First-principles data

Pb3MgSnTe5 (R3m) was studied in PET-OMat-S (machine-learned potential), where its volume per atom equals 33.2 Å^3/atom. Within r2SCAN, tetragonal TiSnO4 (#119) (under biaxial strain of +1.5% in the (001) plane) is found to have a volume per atom of 12.8 Å^3/atom. monoclinic TaNbPt2Au8 (#12) was studied in SG4, where its volume per atom equals 16.6 Å^3/atom. cubic NaCaBi (#216) was studied in r2SCAN, where its volume per atom equals 34.9 Å^3/atom. Within PBEsol, cubic CsKSe (#216) is found to have a volume per atom of 42.8 Å^3/atom. trigonal Ge3Ga3Sb3SeS2 (#157) (+1% strain applied along the [11-20] axis) was studied in MACE-MPA-0+D3(BJ) (machine-learned potential), where its volume per atom equals 26.5 Å^3/atom. trigonal Sn2S3Se (#156) was studied in r2SCAN+D3(BJ) (remark: doubtful: it relaxed to a cell whose proportions differ from the given one's by over 8%), where its volume per atom equals 23.4 Å^3/atom. orthorhombic CoSn4 (#68) was studied in HSE06, where its volume per atom equals 21.7 Å^3/atom. orthorhombic AlNbO4 (#30) (+0.8% strain applied along the [100] axis) was studied in HSE06, where its volume per atom equals 10.1 Å^3/atom. cubic NbCo5 (#216) (under 6 GPa pressure) was studied in HSE06, where its volume per atom equals 12.3 Å^3/atom. Within r2SCAN, tetragonal CuNb2Sb3 (#115) is found to have a volume per atom of 19.8 Å^3/atom. tetragonal Ta2RhCu (#123) was studied in r2SCAN, where its volume per atom equals 15.2 Å^3/atom. tetragonal Ti3ZnIn2 (#123) was studied in HSE12s, where its volume per atom equals 17.8 Å^3/atom. tetragonal MgZn2WP4 (#121) was studied in PBEsol, where its volume per atom equals 21.0 Å^3/atom. tetragonal Ag2ZnI4 (#82) was studied in GFN1-xTB (tight binding), where its volume per atom equals 35.9 Å^3/atom. trigonal SrZrP2O8 (#147) was studied in HISS+SOC, where its volume per atom equals 14.0 Å^3/atom. Within optPBE-vdW, triclinic HfZr3Sb2 (#1) is found to have a volume per atom of 22.9 Å^3/atom. rhombohedral TlIO3 (#160) was studied in HSE06, where its volume per atom equals 19.5 Å^3/atom. Within PET-MAD-S 1.6 (machine-learned potential), orthorhombic Bi2O2S (#58) (+0.5% strain applied along the [001] axis) is found to have a volume per atom of 18.0 Å^3/atom. monoclinic SiSSe (#12) was studied in r2SCAN+D3(BJ), where its volume per atom equals 26.1 Å^3/atom. rhombohedral RbCrF6 (#148) (under biaxial strain of -2.4% in the (0001) plane) was studied in PBEsol, where its volume per atom equals 14.8 Å^3/atom. Within SevenNet-l3i5 (machine-learned potential), gamma′-Ni3Al (Pm-3m) is found to have a volume per atom of 11.2 Å^3/atom. tetragonal Ac2NOCl (#119) was studied in SevenNet-0 (machine-learned potential), where its volume per atom equals 23.7 Å^3/atom. orthorhombic Hg4Se3S (#38) (under 2 GPa pressure) was studied in r2SCAN, where its volume per atom equals 28.9 Å^3/atom. Zn3HgSn8 (Pm-3m) was studied in r2SCAN+SOC, where its volume per atom equals 25.9 Å^3/atom. tetragonal ZrPt8 (#139) was studied in r2SCAN+SOC, where its volume per atom equals 15.7 Å^3/atom. A15 Nb3Pt was studied in LDA, where its volume per atom equals 16.8 Å^3/atom. In the lab, it shows a volume of 16.96 Å³/atom (diffraction). Within non-SCC DFTB (tight binding), monoclinic SiO2 (#5) (-0.75% strain applied along the [100] axis) is found to have a volume per atom of 16.2 Å^3/atom. As measured, unstrained SiO2 (P3221) has a volume of 12.56 Å³/atom (diffraction). Mo3Ir (Pm-3n) was studied in HSE06, where its volume per atom equals 15.1 Å^3/atom. rhombohedral In (#166) was studied in PET-MAD-S 1.6 (machine-learned potential), where its volume per atom equals 26.1 Å^3/atom. In experiments on In (I4/mmm), the volume is 26.14 Å³/atom (diffraction). orthorhombic HfPbO4 (#65) was studied in PET-OMAD-S (machine-learned potential), where its volume per atom equals 13.3 Å^3/atom. orthorhombic Ba2MgCdPt4In2 (#21) was studied in HSE06, where its volume per atom equals 23.8 Å^3/atom.